DFT results

## rhombohedral FrCrSe2 in R3m, P on the Se site (site 1 of 2), substituted fraction x = 1/14
DFT-HSE06 results
remark: doubtful
theoretical maximum gap around the Fermi energy: 0.808 eV

## monoclinic Sr4Sn2PO7 in Cm, mid pair
DFT-HSE06 results
theoretical maximum gap around the Fermi energy: 1.337 eV
theoretical E_LUMO − E_HOMO: 1.337 eV

## Rb2AsOF5 in I4mm, neutral Rb vacancy, 36-atom cell
DFT-HSE06 results
theoretical maximum gap around the Fermi energy: 4.839 eV
theoretical E_LUMO − E_HOMO: 0.076 eV
net spin magnetization integrated over the cell: 1 Bohr magnetons
maximum atom-resolved spin moment: 0.388 Bohr magnetons

## monoclinic ordered In0.75Al0.25Sb in C2, neutral Al-site vacancy, 48-atom supercell
TASK results
theoretical maximum gap around the Fermi energy: 0.804 eV
theoretical E_LUMO − E_HOMO: 0.000 eV

## orthorhombic Ba4MnTaO8 in Cmmm, neutral Ba-site vacancy (site 1 of 2), 28-atom supercell
DFT-HSE06 results
theoretical maximum gap around the Fermi energy: 2.050 eV
theoretical E_LUMO − E_HOMO: 2.050 eV
net spin magnetization integrated over the cell: 6 Bohr magnetons
maximum atom-resolved spin moment: 2.941 Bohr magnetons

## monoclinic TaNO in C2/m, Re on the Ta site (next to 3 N and 3 O), substituted fraction x = 1/12
DFT-r2SCAN results
theoretical maximum gap around the Fermi energy: 1.898 eV
theoretical E_LUMO − E_HOMO: 0.428 eV
observed: undoped TaNO (C2/m): optical gap = 2.15 eV (roughly, at an unstated temperature)

## rhombohedral GeSb2Te4 in R3m
HISS results
theoretical maximum gap around the Fermi energy: 0.442 eV
theoretical E_LUMO − E_HOMO: 0.442 eV

## tetragonal Cd2SnSe4 in I-42m, Al on the Cd site, substituted fraction x = 1/10
DFT-r2SCAN results
theoretical maximum gap around the Fermi energy: 1.343 eV
theoretical E_LUMO − E_HOMO: 0.000 eV

## rhombohedral Ta2Ru3Si2 in R3m
DFT-HSE06 results
theoretical maximum gap around the Fermi energy: 0.872 eV
theoretical E_LUMO − E_HOMO: 0.872 eV

## Ca6SnO8 in Fm-3m
DFT-HSE06 results
theoretical maximum gap around the Fermi energy: 4.862 eV
theoretical E_LUMO − E_HOMO: 4.862 eV

## orthorhombic GaVO4 in Cmcm
DD-r2SCANH results
theoretical maximum gap around the Fermi energy: 5.773 eV
theoretical E_LUMO − E_HOMO: 5.773 eV

## BaSeS in Cmcm
HSE06+D3(BJ) results
theoretical maximum gap around the Fermi energy: 1.882 eV
theoretical E_LUMO − E_HOMO: 1.882 eV